DFT results

| crystal | symmetry | system | experimental value | theory | remark | result |
|---|---|---|---|---|---|---|
| F2MgN2Sc2 | #216 | - | - | SevenNet-0 (machine-learned potential) | - | formation energy -2.26 eV/atom |
| As4Ga2PSb3 | #160 | - | - | TPSS | doubtful: the cells may differ in a second way, such as a distortion that only some of them made, so their differences needn't come from the stated change | density of states within about 0.2 eV of the Fermi level 0.084 states/eV per atom |
| ZrNbCN | R3m | - | - | DFT (PBEsol) | - | volume 11.5 Å³/atom |
| half-Heusler ZrNiSn | F-43m | -1% biaxial strain in the (001) plane | unstrained ZrNiSn (F-43m): volume 18.91 Å³/atom (diffraction) | DFT (PBEsol) | - | volume 18.4 Å³/atom |